r2SCAN run on Sc2Co3In (P63/mmc) finished: formation energy from the elements = -0.29 eV/atom
LDA run on YNi₃ (R3̄m) finished: density of electronic states g(E) within roughly 0.4 eV on either side of the Fermi level = 1.032 states/eV per atom, degree of spin polarisation around EF = -4.88 %, maximum local spin moment = 0.072 μ_B [lab value: ordered moment 0.065 μB (for Ni, neutron diffraction)]
r2SCAN run on W₂Fe₆SiGe₃ (I4mm), +2.4% (001) biaxial strain finished: cell parameter a = 4.022 angstrom, c lattice constant = 17.89 angstrom, mass per unit volume = 10.89 g/cc, mean nearest-neighbor separation = 2.452 angstrom, shortest Ge nearest-neighbour distance = 2.399 angstrom, longest center-to-vertex distance in the Ge coordination polyhedron = 2.487 angstrom
rVV10 run on carbon dioxide-III (Cmce) (remark: without LO-TO splitting) finished: maximum zone-center phonon frequency (no LO-TO splitting) = 2323 cm^-1 [lab value: CO2 (alpha-CO2 (cubic), Pa-3): highest zone-centre phonon 2344 cm⁻¹ (film, 65 K, infrared transmission spectroscopy)]